{"formula": "ordered InAs0.4Sb0.6", "sg": "#8", "case": "Si_{Sb} center (site 2 of 3), sublattice concentration 1/9", "xc": "DFT-PBEsol", "calculated gap between filled and empty levels [eV]": 0.000}
{"formula": "ordered In0.5Ga1.5NAs(11-20) surface", "sg": "#160", "case": "d_slab = 9.1 Å", "xc": "DFT-r2SCAN", "surface energy [J/m²]": -0.09}
{"formula": "Ni", "sg": "Fm-3m", "case": "(111) surface, 12.0 Å film", "xc": "DFT (LDA)", "density of states within about 0.2 eV of the Fermi level [states/eV per atom]": 1.798, "spin polarisation near the Fermi level [%]": -80.62, "largest spin moment on one atom [μB]": 0.696}
{"formula": "La2ZnVO6", "sg": "#148", "xc": "DFT-r2SCAN", "largest spin moment on one atom [μB]": 0.833}
{"formula": "W7Mo5", "sg": "Cmmm", "case": "neutral W-on-Mo antisite (site 2 of 3), 24-atom cell", "xc": "DFT-r2SCAN", "mean outward shift of the defect site's first shell of neighbours [Å]": 0.002, "largest shift of a host atom [Å]": 0.003}
{"formula": "AgCuFe2O4", "sg": "#187", "case": "Ag_{Fe} (q = 0) center, 32 atoms per supercell", "xc": "DFT-HSE06", "remark": "doubtful: the moment doesn't fit the electron count, so bands are partly filled on this k-mesh", "calculated widest gap near the Fermi level [eV]": 0.753, "calculated gap between filled and empty levels [eV]": 0.000, "net spin moment of the cell [μB]": 34.5, "largest spin moment on one atom [μB]": 4.218}
{"formula": "ilmenite-type ZnSnO3(10-11) surface", "case": "d_slab = 8.7 Å", "xc": "r²SCAN+D3(BJ)-ATM", "calculated smallest direct gap [eV]": 1.827, "expt.": "bulk ZnSnO3 (R-3): optical gap = 3.7 eV (at an unstated temperature, by optical absorption)"}
{"formula": "double perovskite Sr2AlTaO6", "sg": "#225", "case": "Ir_{Ta} center, sublattice concentration 1/4", "xc": "mTASK", "net spin moment of the cell [μB]": 2, "largest spin moment on one atom [μB]": 1.156}